Simulation summary

compound  space group  case  observed  method  remark  result
(100)-oriented CuCdZnTe3 surface  Cm  -  -  r²SCAN+rVV10  -  E_surf 0.45 J m⁻²
LiScU2O4Cl8  C2  -  -  r²SCAN+rVV10  -  theoretical density 3.92 g/cm^3; decomposition energy ΔEd (compound minus competing phases) 30 meV atom⁻¹; E_coh 5.00 eV atom⁻¹
TaNi2  I4/mmm  -  -  GGA-PBEsol  -  ΔEf -0.35 eV atom⁻¹
KNaGa2O4  C2  zinc dopant on a gallium site (ZnGa)  -  the study of a defect (r²SCAN, against HSE06's band edges, with one trapped carrier's self-interaction removed)  -  formation energy of the dopant with the Fermi level at midgap 0.39 eV
Y3Ge7  Cmmm  -  -  r²SCAN  -  atomic volume 20.7 Å³/atom
BaVO3  Pm-3m  -  -  r²SCAN  -  max. atomic moment 0.87 Bohr magnetons; μ_0M_s 0.19 T; min(E_non-FM) − EFM 14 meV per magnetic atom
Zn2Be8PoTe9  Cm  -  -  r²SCAN+rVV10  -  ΔEf -0.43 eV atom⁻¹
zinc phosphorus trisulfide (Zn2P2S6)  R-3  -  -  optB86b-vdW  -  magnetic moment per atom 0.00 μB per atom
Ni12Si3Sb  Im-3m  carbon at an interstitial site (C_i)  -  GGA-PBEsol  -  C binding energy (one added atom) -1.71 eV; relaxation volume Ω_rel of an interstitial carbon atom 9.2 Å3; change in total magnetic moment of the cell on adding one C atom 0.00 Bohr magnetons
CaNi4B  P6/mmm  -  -  GGA-PBEsol  the magnetic order is undecided  magnetic moment per atom 0.09 μB per atom
Y5W6O26  P-1  -  -  r²SCAN+U  the magnetic order is undecided  magnetic moment per atom 0.03 μB per atom
MgAu2Ga  P6_3/mmc  -  -  r²SCAN  -  ΔEf -0.44 eV atom⁻¹
HgIn2SiSe4S2  P-4  -  -  HSE  -  calculated minimum direct band gap 1.79 eV; calculated E_gap with SO coupling 1.62 eV
thallium metavanadate (TlVO3)  Pc  -  -  r²SCAN  -  atomic volume 17.5 Å³/atom
Y4ZrNi25  Cmmm  -  -  r²SCAN  -  theoretical density 8.09 g/cm^3; decomposition energy ΔEd (compound minus competing phases) 7 meV atom⁻¹; E_coh 4.90 eV atom⁻¹; total density of states (TDOS) at EF 0.71 per eV per atom
YNp2  Cmmm  -  -  r²SCAN  -  ΔEf 0.17 eV atom⁻¹
Cs2RbBi2Ta3O12  P2_1/m  -  -  r²SCAN+rVV10  -  magnetic moment per atom 0.00 μB per atom
(10-14)-oriented CaCoO2 surface  R-3m  -  -  RPBE  -  DFT-RPBE adsorption energy E_ads of O 1.55 eV; adsorption energy of CO calculated with the RPBE functional -0.41 eV; RPBE adsorption energy difference ΔE_O − ΔE_CO 1.96 eV
LiCo14Ni6  P-3m1  -  -  r²SCAN  the magnetic order is undecided  magnetic moment per atom 1.40 μB per atom
TiNb2O7  P-1  (001) surface  -  r²SCAN  -  valence band maximum below the vacuum level 6.83 eV
PbSiC2  I-42d  -  -  r²SCAN  -  theoretical density 7.84 g/cm^3; decomposition energy ΔEd (compound minus competing phases) 759 meV atom⁻¹; E_coh 5.07 eV atom⁻¹
(0001)-oriented Mg12Cu2Zn7 surface  P-3  -  -  r²SCAN  -  E_surf 0.59 J m⁻²
(111)-oriented LiPt2Zn surface  Fm-3m  -  -  r²SCAN  -  E_surf 1.62 J m⁻²
Ni2Te  P-3m1  -  -  r²SCAN  -  theoretical density 7.68 g/cm^3; decomposition energy ΔEd (compound minus competing phases) 8 meV atom⁻¹; E_coh 3.99 eV atom⁻¹; total density of states (TDOS) at EF 0.61 per eV per atom
Nb4Ge4Sb3Te  P4mm  -  -  r²SCAN  -  ΔEf -0.35 eV atom⁻¹
LiCu2MgAlTe4  Pnma  -  -  HSE  -  calculated minimum direct band gap 2.03 eV
LaC  I4/mmm  -  -  r²SCAN+rVV10  -  max. atomic moment 0.64 Bohr magnetons; μ_0M_s 0.27 T; absolute spin polarisation at the Fermi level 57 %; min(E_non-FM) − EFM 5.1 meV per magnetic atom
Ca4N2Cl  R-3m  -  -  r²SCAN+rVV10  -  incompressibility 48 GPa
pyrochlore yttrium dititanate  Fd-3m  -  volume 11.70 Å³/atom (293 K, diffraction)  HSE  -  atomic volume 11.6 Å³/atom
Zr4Tl2C3  P-3m1  -  -  r²SCAN  -  theoretical density 8.73 g/cm^3; decomposition energy ΔEd (compound minus competing phases) 71 meV atom⁻¹; E_coh 6.25 eV atom⁻¹; total density of states (TDOS) at EF 0.52 per eV per atom
Cu2Ni8Te9  P4  -  -  r²SCAN  -  magnetic moment per atom 0.00 μB per atom
(H3O)CdI2Cl  P-3m1  -  -  r²SCAN+rVV10  -  magnetic moment per atom 0.00 μB per atom